[SevenNet-l3i5 (machine-learned potential)] CdHgZn4S4Se2 (Cm): V/N = 23 A^3/atom
[DFT-PBEsol] germanium monotelluride (#63): V/N = 26 A^3/atom; vs measured: GeTe (Fm-3m): volume = 27.27 Å³/atom (diffraction)
[DFT-PBEsol] In4AlSb5 (Imm2): arithmetic mean of the Voigt and Reuss shear moduli = 22.00 GPa, polycrystalline Young's modulus (Hill) = 56.64 GPa, isotropic Poisson ratio (VRH) = 0.287, hardness (Vickers, empirical estimate) = 3.322 GPa, longitudinal acoustic velocity (polycrystalline average) = 3.682 km/s, S-wave velocity of the polycrystalline material = 2.012 km/s
[r2SCAN+D3(BJ)] AgO2F6 (#2), at 1 GPa (remark: doubtful: the cell may not be fully relaxed; without LO-TO splitting): highest phonon wavenumber at q = 0 (without LO–TO splitting) = 1830 cm⁻¹